Benchmark for MnSe2O5 (Pbcn)

Density
- calculated, r²SCAN+U: 4.22 g/cm³
- expt.: 4.2 g/cm³ (ZnSe2O5 type, single crystal)

Volume
- calculated, r²SCAN+U: 14.39 Å³/atom
- expt.: 14.21 Å³/atom (diffraction)